Computed values

1. Cd2 Mg1 Se3 (space group P2_1), -0.5% uniaxial deformation along [010]: r2SCAN a 4.313 Å, lattice constant b 7.003 Å, unit-cell parameter c 11.30 Å, density 4.816 g/cm3, nearest-neighbor distance averaged over all atoms 2.599 Å, shortest bond length from Cd to its first coordination sphere 2.651 Å
2. As1 Cr1 (space group P6_3/mmc): WC density of states within about 0.2 eV of the Fermi energy 0.591 states/eV per atom, average electron speed at the Fermi level 4.343 10⁵ m/s, spin polarisation in the vicinity of the Fermi level 30.57 %, highest spin moment of any atom 2.417 μ_B [lab value: As1 Cr1 (MnP type, Pnma): ordered moment = 1.7 μB (for Cr, double helical order)]
3. Ge1 Mg1 N2 (space group R3m), under an applied pressure of 5 GPa: HSE06 computed band gap Eg 1.6 eV [lab value: Ge1 Mg1 N2 (Pna21): band gap = 4.28 eV (film, optical transmittance)]
4. Ni3 P4 Ru3 (space group Pmm2), +0.8% uniaxial deformation along [001]: PBE distance from phosphorus to the furthest atom in its first coordination sphere 2.584 Å, ⟨ε⊥⟩ -0.373 %
5. Bi1 Te1 (space group Fm-3m), ε_biax = +0.5% in the (110) plane: PBE (remark: without LO-TO splitting) highest Γ-point phonon frequency 90 1/cm [lab value: Bi1 Te1 (P-3m1): highest zone-centre phonon = 128 cm⁻¹ (film, Raman at room temperature)]
6. Ge1 S4 Sb1 Y1 (space group I-4m2), under an applied pressure of 2 GPa: PBEsol a 5.373 Å, unit-cell parameter c 10.60 Å, density 4.469 g/cm3, nearest-neighbor distance averaged over all atoms 2.652 Å, shortest bond length from Ge to its first coordination sphere 2.606 Å, distance from germanium to the furthest atom in its first coordination sphere 2.687 Å
7. Ag2 Ge1 Ni1 Te4 (space group I-42m): PET-OMat-S (machine-learned potential) atomic volume 25 Å^3/atom
8. L21 Co2VSi: PBE atomic volume 11 Å^3/atom
9. Cs2SnPbI6 (space group P4/m): PBE ΔEf -1.1 eV/atom
10. As3 Ga2 In2 Sb1 (space group Cm), ε_biax = -3% in the (001) plane: PBEsol E(ε) − E(0) 15.33 meV atom⁻¹, average in-plane normal stress (+ tensile, − compressive) -3.004 GPa
11. Br3 Cs1 Pb1 (space group Amm2): MACE-MPA-0 (machine-learned potential) ΔE (vs. Pm-3m phase) -12.86 meV atom⁻¹
12. La1 Pt1 (space group Cmcm): r²SCAN+rVV10 density of states within about 0.2 eV of the Fermi energy 0.691 states/eV per atom, average electron speed at the Fermi level 5.665 10⁵ m/s
13. Ni3 O5 Zn2 (space group R-3m), NM calculation: PBE E − E(FM start) 273.6 meV per Ni atom
14. Cl2 F2 Ti1 (space group Cmmm), ε_biax = -0.5% in the (010) plane: rev-vdW-DF2 (remark: doubtful) directionally averaged hole effective mass (harmonic mean) 1.498 m0
15. Li3 Pt3 Sn1 Zn1 (space group Pmm2): LDA atomic volume 14 Å^3/atom
16. HgTi3 (space group Pm-3m): PET-OMAD-S (machine-learned potential) GH 35.18 GPa, Young's modulus (Voigt–Reuss–Hill average) 96.13 GPa, C11 143.2 GPa, C12 108.4 GPa, C44 56.18 GPa, Poisson's ratio (Hill) 0.366